Calculated properties

Calculations on rhombohedral HfO₃Sr [R3m] with GLLB-SC yield a theoretical band gap of 6.90 eV. Experimentally, HfO3Sr (cubic perovskite, Pm-3m) has a band gap of 6.1 eV. Calculations on orthorhombic ordered Ge₀.₂₅Si₀.₇₅O₂ [Cmmm] ((001) in-plane biaxial strain of +1%, no out-of-plane cell relaxation) with GLLB-SC yield a theoretical band gap of 6.16 eV. With r²SCAN+rVV10, we obtain for trigonal AsBi₂ClSc₂ [P3m1] (lattice parameters set to Lu₂Bi₂AsCl values) a theoretical band gap of 0.00 eV. Calculations on HfZr3Ti2N6 [Amm2] (+1.5% biaxial strain in the (001) plane) with DFT-r2SCAN yield a theoretical band gap of 0.00 eV. With HSE06@PBE, we obtain for Hf2N2O [P-1] a theoretical band gap of 3.18 eV. Calculations on tetragonal Co₂HfSc [P4/mmm] (ordered P4/mmm structure with 67% unlike-atom pairs) with DFT-PBE yield a theoretical band gap of 0.00 eV. Calculations on orthorhombic MnO₃Ti [Imma] with PBEsol+U (remark: not the ground state) yield a theoretical band gap of 1.76 eV. With DFT-HSE06, we obtain for trigonal O₃Sc₂ [P3̄m1] a theoretical band gap of 5.22 eV. Experimentally, O3Sc2 (Ia-3) has a band gap of 5.7 eV. With GW (G0W0 from PBE), we obtain for trigonal AlAs₂B [P3m1] (remark: doubtful: the step to a band edge, which was taken from another method's bands, may not hold here) a theoretical band gap of 0.93 eV. With SCAN, we obtain for trigonal GeWZr [P3m1] a theoretical band gap of 0.00 eV. With DFT-PBEsol, we obtain for trigonal SSeZr [P3m1] a theoretical band gap of 0.32 eV. As measured, SSeZr (P-3m1) has a band gap of 1.46 eV (single crystal, n-type, approximate). Calculations on orthorhombic GeS with DFT (LDA) yield a theoretical band gap of 1.00 eV. Experimentally, it has a band gap of 1.56 eV (orthorhombic layered alpha-GeS, 300 K, optical absorption). With DFT-PBEsol, we obtain for wurtzite SiGe [P63mc] (+1.2% uniaxial strain along [11-20]) a theoretical band gap of 0.16 eV. When Si0.5Ge0.5 (alloy, amorphous) is measured, the optical gap is 1.45 eV (film, hydrogenated a-Si,Ge:H, about 50 at.% Ge, glow discharge, Tauc plot). Calculations on trigonal InN₆Sc₂Y₃ [P3m1] with DFT-PBEsol yield a theoretical band gap of 0.44 eV. With PBE0, we obtain for trigonal CaH₂O₂ [P3̄m1] a theoretical band gap of 6.76 eV. With DFT-PBEsol, we obtain for trigonal Al₃As₂Sb [P3m1] (+1.5% shear, axes [112̄0] and [11̄00]) a theoretical band gap of 0.57 eV. Calculations on tetragonal C₂Sr with DFT-PBEsol yield a theoretical band gap of 1.41 eV. With HSE06@PBE, we obtain for trigonal ordered AlSe₀.₇₅S₀.₂₅ [P3m1] a theoretical band gap of 1.86 eV. Calculations on orthorhombic ordered Cd₀.₅Mg₀.₅S₀.₅Se₀.₅ [Pmm2] with DFT-r2SCAN yield a theoretical band gap of 2.16 eV. With DFT-PBE, we obtain for rhombohedral CrFe₃O₆ [R3] a theoretical band gap of 0.00 eV. With HSE06@PBE, we obtain for monoclinic CGe₂O₆ [C2] (+4.5% shear, axes [010] and [100]) a theoretical band gap of 5.68 eV. With DFT-PBE, we obtain for tetragonal O₆PbSrZr₂ [P4mm] a theoretical band gap of 3.03 eV. With LDA (VWN), we obtain for a 2D slab of Se₄SnTa a theoretical band gap of 0.00 eV. Calculations on orthorhombic ordered W₀.₅Mo₀.₅PI [Pmc2₁] (under 2 GPa) with rev-vdW-DF2 yield a theoretical band gap of 0.00 eV. Calculations on hexagonal CaLiSn [P6₃/mmc] with DFT-PBEsol yield a theoretical band gap of 0.00 eV. With HSE06@PBE, we obtain for monoclinic ordered Cd₀.₅Zn₀.₅Te [Cm] ((001) in-plane biaxial strain of +3%, no out-of-plane cell relaxation) a theoretical band gap of 1.37 eV. With PBE0@PBE, we obtain for orthorhombic AlO₄Ta [Cmmm] a theoretical band gap of 4.49 eV. With HSEsol, we obtain for full-Heusler AlFe₂Nb (remark: doubtful: the step to a band edge, which was taken from another method's bands, may not hold here) a theoretical band gap of 1.67 eV. Calculations on ErVC2 [R-3m] (on the lattice of ErNbC2) with DFT-r2SCAN (remark: doubtful: the cell isn't fully relaxed) yield a theoretical band gap of 0.00 eV. With DFT-HSE06, we obtain for trigonal GeN₂Zn [P3m1] a theoretical band gap of 0.53 eV. In the lab, GeN2Zn (Pna21) shows a band gap of 3.4 eV (direct). Calculations on O₂Ti-II ([001] axis strained uniaxially by +0.5%) with DFT-r2SCAN yield a theoretical band gap of 3.02 eV. In experiments on O2Ti (Pbcn), the optical gap is 3.18 eV (nanostructure, roughly, taken as an indirect gap, at an unstated temperature, by EELS and diffuse reflectance, on a nanocrystalline powder). Calculations on orthorhombic Cs₂MnSnTe₄ [Fddd] ([010] axis strained uniaxially by +2.4%) with DFT-PBE yield a theoretical band gap of 0.57 eV.